With DFT (r2SCAN), we obtain for tetragonal SrAl2Te4 in P4/nbm an average volume per atom of 33.8 Å³/atom.
Calculations on monoclinic SnPb4SeTe4 in C2/m (+1% uniaxial strain along [001]) with GFN1-xTB (tight binding) yield an average volume per atom of 28.2 Å³/atom.
With rVV10, we obtain for In3GaSe4 in R3m (+3% biaxial strain in the (0001) plane) an average volume per atom of 30.4 Å³/atom.
With DFT (r2SCAN), we obtain for rhombohedral RbSnSb in R3m an average volume per atom of 39.3 Å³/atom.
With PET-OMAD-S (machine-learned potential), we obtain for hexagonal YPt2Al3 in P6/mmm an average volume per atom of 17.2 Å³/atom.
With DFT (r2SCAN), we obtain for VRh3 in Pm-3m an average volume per atom of 13.4 Å³/atom. When it is measured, the volume is 13.55 Å³/atom (diffraction).
With PET-OMAD-S (machine-learned potential), we obtain for hexagonal Hf2N2Te in P63/mmc an average volume per atom of 16.0 Å³/atom.
With hybrid DFT (HSE06), we obtain for trigonal BaSr2ZrAl2O9 in P-3m1 (-1% biaxial strain in the (0001) plane) an average volume per atom of 12.1 Å³/atom.
Calculations on Mn2STe in Pmn21 (at 1.5 GPa) with DFT (PBEsol) yield an average volume per atom of 23.6 Å³/atom.
Calculations on orthorhombic SrMg3S4 in Cmmm with MACE-MPA-0 (machine-learned potential) yield an average volume per atom of 20.3 Å³/atom.
Calculations on Be2Mg2STe3 in P-4m2 with DFT (PBEsol) yield an average volume per atom of 24.8 Å³/atom.
Calculations on rhombohedral CsH in R3m with PET-OMat-S (machine-learned potential) yield an average volume per atom of 32.9 Å³/atom. Measurements on CsH (Fm-3m) find a volume of 32.40 Å³/atom (diffraction).
With HSE12, we obtain for orthorhombic ZrRhPdAg in Pmmm an average volume per atom of 16.1 Å³/atom.
With MEAM (force field), we obtain for Pt3Al in Pm-3m (-0.8% biaxial strain in the (110) plane) an average volume per atom of 14.4 Å³/atom.
Calculations on tetragonal TiO2 in I4/mmm with DFT (PBEsol) yield an average volume per atom of 24.9 Å³/atom. In experiments on TiO2 (P42/mnm), the volume is 10.38 Å³/atom (diffraction).
Calculations on rhombohedral PtCoO2 in R-3m (at 10 GPa) with SevenNet-l3i5 (machine-learned potential) yield an average volume per atom of 10.3 Å³/atom.
Calculations on trigonal Re3Se4Te2 in P-3m1 with r²SCAN+rVV10 yield an average volume per atom of 22.7 Å³/atom.
With rVV10, we obtain for rhombohedral GePTe3 in R-3 (-3% biaxial strain in the (0001) plane) an average volume per atom of 30.5 Å³/atom.
Calculations on Al2Ga2As3Sb in Amm2 with DFT (PBEsol) yield an average volume per atom of 24.2 Å³/atom.
Calculations on Sc2InAl2N5 in C2/m with PET-OMat-S (machine-learned potential) yield an average volume per atom of 10.7 Å³/atom.
Calculations on wurtzite ZnSe (-4.5% biaxial strain in the (10-10) plane) with WC yield an average volume per atom of 21.9 Å³/atom. Experimentally, unstrained ZnSe (P63mc) has a volume of 22.39 Å³/atom (diffraction).
Calculations on tetragonal ScAl4Sb4P in I-4 with DFT (LDA) yield an average volume per atom of 27.4 Å³/atom.
With MS-B86bl, we obtain for Pd9Mg2Cd in P-3m1 an average volume per atom of 15.4 Å³/atom.
With BEEF-vdW, we obtain for CdSiP2 chalcopyrite an average volume per atom of 21.8 Å³/atom.
With hybrid DFT (HSE06), we obtain for B2 RuAl in Pm-3m an average volume per atom of 13.1 Å³/atom. In experiments on it, the volume is 13.39 Å³/atom (diffraction).
Calculations on La6LuScO2 in Fm-3m (+0.5% biaxial strain in the (001) plane) with MACE-MPA-0 (machine-learned potential) yield an average volume per atom of 27.3 Å³/atom.
With rVV10, we obtain for VPtTe4 in P-3m1 an average volume per atom of 27.1 Å³/atom.
With DFT (PBEsol), we obtain for BiScO3 in R3c an average volume per atom of 13.5 Å³/atom. Measurements on BiScO3 (C2) find a volume of 13.73 Å³/atom (diffraction).
With r²SCAN+rVV10, we obtain for K2LiScI2Br4 in I4/m (+0.75% biaxial strain in the (110) plane) an average volume per atom of 31.4 Å³/atom.
Calculations on orthorhombic BN in Fmm2 with r²SCAN+rVV10 yield an average volume per atom of 8.9 Å³/atom. Experiment gives BN (F-43m) a volume of 5.91 Å³/atom (diffraction).
Calculations on rhombohedral Pb5Se4Te in R3m with BEEF-vdW yield an average volume per atom of 41.9 Å³/atom.
Calculations on hexagonal La2Ag2SbP in P-6m2 with DFT (PBEsol) yield an average volume per atom of 23.8 Å³/atom.